Computed values

* CuPt in P-6m2: DFT-PBEsol θ_D from the mean sound velocity 319.6 K; vs measured: CuPt (R-3m): Debye temperature 314 K (from the low-temperature heat capacity, on a sample with 50.44 at.% Pt)
* zinc blende SiGe in F-43m, under biaxial strain of +1% in the (001) plane, other dimensions fixed: DFT (LDA) m_e* 0.27 m_0